Computed values

Y₂Hf₂N₃ (0001) surface in R3̄m, rhombohedral, sites: 2
functional: RPA, on RPBE's structures
CO adsorption energy E_ads calculated within the random-phase approximation (RPA): -1.92 eV

Ra₂As₂O₇ in P1̄, triclinic
functional: DFT-r2SCAN
magnetization M: 0.00 μB per atom

2H-cadmium iodide
functional: DFT-HSE06
calculated direct gap E_g^dir: 3.65 eV
experimental value: CdI2 (P63mc): smallest direct gap = 3.8 eV (at an unstated temperature, by optical reflectivity, on a single crystal)

YPd4 in Imma, (105) surface
functional: DFT-r2SCAN
adsorption energy E_ads of O at the r2SCAN level: 0.37 eV
CO adsorption energy (r2SCAN): -2.07 eV
E_ads(O) − E_ads(CO) (r²SCAN): 2.432 eV